First-principles data

With r²SCANh, we obtain for Ac4BiO4Br (P4/mmm) a cell volume per atom of 24.9 Å³ per atom.
With r²SCAN+U, we obtain for rubidium iron chloride (RbFeCl4) (I41/a) a cell volume per atom of 31.4 Å³ per atom. Experiment gives RbFeCl4 (Pnma) a volume of 31.08 Å³/atom (293 K, diffraction).